First-principles data

Cs2Mg3SnP4 [Cm], temperature: 300; HSE; lattice thermal conductivity along c at 300 K by the Boltzmann equation in HSE06: 1.92 W/(m K)
indium(III) sulfide [R-3c], temperature: 300; HSE; lattice thermal conductivity along c at 300 K by the Boltzmann equation in HSE06: 3.98 W/(m K)
CuBe2GaSe4 [I-4], temperature: 300; HSE; lattice thermal conductivity along c at 300 K by the Boltzmann equation in HSE06: 14.33 W/(m K)
K2PdAs2 [Cmcm], temperature: 300; HSE; lattice thermal conductivity along c at 300 K by the Boltzmann equation in HSE06: 0.84 W/(m K)
LiMgPdSn-type TiFeCoAl, temperature: 300; HSE; lattice thermal conductivity along c at 300 K by the Boltzmann equation in HSE06: 91.26 W/(m K)
scheelite strontium tungstate, temperature: 300; HSE; lattice thermal conductivity along c at 300 K by the Boltzmann equation in HSE06: 2.51 W/(m K) [experiment: thermal conductivity = 2.95 W/(m K) (along c, at 303 K, by the laser flash method, on a single crystal)]
Ag2GeO3 [P212121], temperature: 300; HSE; lattice thermal conductivity along c at 300 K by the Boltzmann equation in HSE06: 1.19 W/(m K)
Cu2ZnSnS4 [I-4], temperature: 300; HSE; lattice thermal conductivity along c at 300 K by the Boltzmann equation in HSE06: 8.91 W/(m K) [experiment: thermal conductivity = 5.1 W/(m K) (single crystal, 295 K, 3-omega method)]
matlockite-type BaIF [P4/nmm], temperature: 300; HSE; lattice thermal conductivity along c at 300 K by the Boltzmann equation in HSE06: 0.77 W/(m K)
ordered MgTe0.5Se0.5 [R3m], temperature: 300; HSE; lattice thermal conductivity along c at 300 K by the Boltzmann equation in HSE06: 10.82 W/(m K)
La2SnO5 [Pnma], temperature: 300; HSE; lattice thermal conductivity along c at 300 K by the Boltzmann equation in HSE06: 3.58 W/(m K); rise in the lattice thermal conductivity in HSE06 at 300 K with one isotope of each element: 0.29 %
Sr2Sn3O8 [C2/m], temperature: 300; HSE; lattice thermal conductivity along c at 300 K by the Boltzmann equation in HSE06: 11.20 W/(m K)
Ag2InGaO4 [P2/m], temperature: 300; HSE; lattice thermal conductivity along c at 300 K by the Boltzmann equation in HSE06: 20.90 W/(m K)
RbLa2CuS4 [Cmcm], temperature: 300; HSE; lattice thermal conductivity along c at 300 K by the Boltzmann equation in HSE06: 1.50 W/(m K)
Ag2CdGeTe4 [I-4], temperature: 300; HSE; lattice thermal conductivity along c at 300 K by the Boltzmann equation in HSE06: 1.30 W/(m K)
stannite Cu2ZnSiTe4 [I-42m], temperature: 300; HSE; lattice thermal conductivity along c at 300 K by the Boltzmann equation in HSE06: 6.10 W/(m K)
Ca2ZnTe2S [Cmc21], temperature: 300; HSE; lattice thermal conductivity along c at 300 K by the Boltzmann equation in HSE06: 3.37 W/(m K)
Al2Ge2O7 [C2/c], temperature: 300; HSE; lattice thermal conductivity along c at 300 K by the Boltzmann equation in HSE06: 12.32 W/(m K)
corundum-type lutetium sulfide, temperature: 300; HSE; lattice thermal conductivity along c at 300 K by the Boltzmann equation in HSE06: 7.31 W/(m K)
ordered Sr0.25Ca0.75O [C2/m], temperature: 300; HSE; lattice thermal conductivity along c at 300 K by the Boltzmann equation in HSE06: 6.34 W/(m K)
tin(IV) selenate [C2/c], temperature: 300; HSE06+D3; lattice thermal conductivity along c at 300 K by the Boltzmann equation in HSE06: 3.67 W/(m K)
Au2GeO3 [Cmc2_1], temperature: 300; HSE; lattice thermal conductivity along c at 300 K by the Boltzmann equation in HSE06: 4.52 W/(m K)
chalcopyrite silver indium telluride, temperature: 300; HSE; lattice thermal conductivity along c at 300 K by the Boltzmann equation in HSE06: 2.39 W/(m K) [experiment: thermal conductivity = 0.015 W/(cm K) (chalcopyrite)]
aluminum tetraoxycarbide [Cmc2_1], temperature: 300, grain: 2000; HSE; lattice thermal conductivity along c at 300 K by the Boltzmann equation in HSE06: 47.07 W/(m K)
CdAlSbTe [R3m], temperature: 300; HSE; lattice thermal conductivity along c at 300 K by the Boltzmann equation in HSE06: 7.70 W/(m K)
ordered Mg0.25Cd0.75Se [I-42m], temperature: 300; HSE; lattice thermal conductivity along c at 300 K by the Boltzmann equation in HSE06: 5.92 W/(m K)
Cu2BeGeS4 [I-4], temperature: 300; HSE; lattice thermal conductivity along c at 300 K by the Boltzmann equation in HSE06: 7.35 W/(m K)
K2PdC2 [P-3m1], temperature: 300; HSE; lattice thermal conductivity along c at 300 K by the Boltzmann equation in HSE06: 13.29 W/(m K)
AgPtAsS2 [Cmc2_1], temperature: 300; HSE; lattice thermal conductivity along c at 300 K by the Boltzmann equation in HSE06: 2.28 W/(m K)
Mg2HgZn2Se5 [I-4m2], temperature: 300; HSE; lattice thermal conductivity along c at 300 K by the Boltzmann equation in HSE06: 1.30 W/(m K)
Ho2SeS2 [Fddd], temperature: 300; HSE; lattice thermal conductivity along c at 300 K by the Boltzmann equation in HSE06: 2.94 W/(m K)
Ba2HfSnO6 [Fm-3m], temperature: 300; HSE; lattice thermal conductivity along c at 300 K by the Boltzmann equation in HSE06: 8.34 W/(m K)